{"compound": "Tl4Sb3PS4", "space_group": "Cm", "method": "PET-OMat-S (machine-learned potential)", "remark": "without LO-TO splitting", "top zone-centre optical mode [cm-1]": 329}
{"compound": "layered CrLiO₂", "lab value": "highest zone-centre phonon 589 cm⁻¹ (powder, Raman scattering at ambient conditions)", "method": "MACE-MPA-0 (machine-learned potential)", "remark": "not the ground state; without LO-TO splitting", "top zone-centre optical mode [cm-1]": 512}
{"compound": "BaHf₂O₆Sr", "space_group": "R3m", "method": "PBEsol", "remark": "without LO-TO splitting", "top zone-centre optical mode [cm-1]": 837}
{"compound": "ScSb2O4Cl", "space_group": "P4/mmm", "method": "PBEsol", "remark": "without LO-TO splitting", "top zone-centre optical mode [cm-1]": 578}
{"compound": "Al₃In₄N₂P₅", "space_group": "R3m", "method": "PET-OMat-S (machine-learned potential)", "remark": "without LO-TO splitting", "top zone-centre optical mode [cm-1]": 687}
{"compound": "BaPb₃Pd", "space_group": "I4mm", "method": "PET-OMat-S (machine-learned potential)", "remark": "without LO-TO splitting", "top zone-centre optical mode [cm-1]": 139}
{"compound": "Co₃FeSc₂", "space_group": "P6₃/mmc", "method": "PBEsol", "remark": "without LO-TO splitting", "top zone-centre optical mode [cm-1]": 319}
{"compound": "BiGaLaP", "space_group": "C222₁", "method": "PET-MAD-S 1.6 (machine-learned potential)", "remark": "without LO-TO splitting", "top zone-centre optical mode [cm-1]": 244}
{"compound": "Ni₇Pt₅", "space_group": "Cm", "method": "SevenNet-0 (machine-learned potential)", "remark": "without LO-TO splitting", "top zone-centre optical mode [cm-1]": 260}
{"compound": "NiAg4Al5", "space_group": "P3m1", "method": "PET-OMat-S (machine-learned potential)", "remark": "without LO-TO splitting", "top zone-centre optical mode [cm-1]": 335}
{"compound": "Ag₂BaMgO₈Ta₂", "space_group": "P3̄", "method": "N12", "remark": "without LO-TO splitting", "top zone-centre optical mode [cm-1]": 879}
{"compound": "HfO₈TaV₂", "space_group": "C2/m", "method": "PET-OMat-S (machine-learned potential)", "remark": "without LO-TO splitting", "top zone-centre optical mode [cm-1]": 749}
{"compound": "Ba4SrCaN2Bi2", "space_group": "Cmmm", "method": "SOGGA", "remark": "without LO-TO splitting", "top zone-centre optical mode [cm-1]": 323}
{"compound": "SSb₂Se₂", "space_group": "R3m", "method": "r²SCAN+rVV10", "remark": "without LO-TO splitting", "top zone-centre optical mode [cm-1]": 258}
{"compound": "MgCu5S3Te3", "space_group": "P3m1", "method": "MACE-MPA-0 (machine-learned potential)", "remark": "without LO-TO splitting", "top zone-centre optical mode [cm-1]": 348}
{"compound": "PbCd2SSe2", "space_group": "Cm", "method": "PBEsol", "remark": "without LO-TO splitting", "top zone-centre optical mode [cm-1]": 272}
{"compound": "Ba2CaTaS6", "space_group": "C2/m", "method": "SevenNet-0 (machine-learned potential)", "remark": "without LO-TO splitting", "top zone-centre optical mode [cm-1]": 399}
{"compound": "AlGeW", "space_group": "I4mm", "method": "PET-OMat-S (machine-learned potential)", "remark": "without LO-TO splitting", "top zone-centre optical mode [cm-1]": 324}
{"compound": "SnSi4C5", "space_group": "Cm", "method": "PET-OMat-S (machine-learned potential)", "remark": "without LO-TO splitting", "top zone-centre optical mode [cm-1]": 844}
{"compound": "K₂Se₄SnZn", "space_group": "I4̄2m", "method": "PBEsol", "remark": "without LO-TO splitting", "top zone-centre optical mode [cm-1]": 247}
{"compound": "C₄H₄GaI₃N₂", "space_group": "P1̄", "method": "rVV10", "remark": "without LO-TO splitting", "top zone-centre optical mode [cm-1]": 3109}
{"compound": "BCIn₂Ir₂Rh₄", "space_group": "I4/mmm", "method": "PBEsol", "remark": "without LO-TO splitting", "top zone-centre optical mode [cm-1]": 810}
{"compound": "Gd4PtHg2Ga", "space_group": "Pmmm", "method": "SevenNet-l3i5 (machine-learned potential)", "remark": "without LO-TO splitting", "top zone-centre optical mode [cm-1]": 130}
{"compound": "LaZn2GaAl", "space_group": "Imm2", "method": "MACE-MPA-0 (machine-learned potential)", "remark": "without LO-TO splitting", "top zone-centre optical mode [cm-1]": 249}